{"compound": "LaB2C2", "space_group": "No. 127", "system": "uniaxially strained by +1% along [110]", "method": "PET-OMAD-S (machine-learned potential)", "mean atomic volume [A^3/atom]": 11.5, "observed": "unstrained LaB2C2 (P4/mbm): volume = 11.55 Å³/atom (diffraction)"}
{"compound": "PdCu2AuSn2", "space_group": "I4mm", "method": "LAK", "mean atomic volume [A^3/atom]": 18.5}
{"compound": "Ti2TaNbAl12", "space_group": "Pmmm", "system": "-1% uniaxial strain along [100]", "method": "SevenNet-l3i5 (machine-learned potential)", "mean atomic volume [A^3/atom]": 15.9}
{"compound": "LiAgIn2Te4", "space_group": "No. 82", "method": "r²SCAN+D3(BJ)", "mean atomic volume [A^3/atom]": 33.0}
{"compound": "Bi3SbTe6", "space_group": "No. 160", "system": "-1% equibiaxial strain in (0001)", "method": "GFN1-xTB (tight binding)", "mean atomic volume [A^3/atom]": 30.0}
{"compound": "rhombohedral SbI3", "method": "PBE+D3(BJ)", "mean atomic volume [A^3/atom]": 40.3, "observed": "volume = 42.20 Å³/atom (diffraction)"}
{"compound": "Co4Al3B2", "space_group": "P4/mmm", "method": "DFT-PBE", "mean atomic volume [A^3/atom]": 10.2}
{"compound": "ZrMoS4", "space_group": "P-6m2", "method": "GFN1-xTB (tight binding)", "remark": "doubtful: it relaxed to a cell whose proportions differ from the given one's by over 8%", "mean atomic volume [A^3/atom]": 19.5}
{"compound": "ordered Ge0.75Si0.25", "space_group": "No. 160", "system": "-1.5% equibiaxial strain in (0001)", "method": "PET-OMat-S (machine-learned potential)", "mean atomic volume [A^3/atom]": 22.3}
{"compound": "ordered Sn0.25Si0.75O2", "space_group": "No. 71", "system": "-3% equibiaxial strain in (010)", "method": "r²SCAN+D3(BJ)-ATM", "mean atomic volume [A^3/atom]": 8.4}
{"compound": "TiMoHf2", "space_group": "No. 225", "method": "DFT-PBE", "mean atomic volume [A^3/atom]": 19.2}
{"compound": "β-BiI", "space_group": "No. 12", "system": "uniaxially strained by +1.5% along [100]", "method": "PBE+D3(BJ)", "mean atomic volume [A^3/atom]": 39.6, "observed": "unstrained BiI (C2/m): volume = 39.78 Å³/atom (diffraction)"}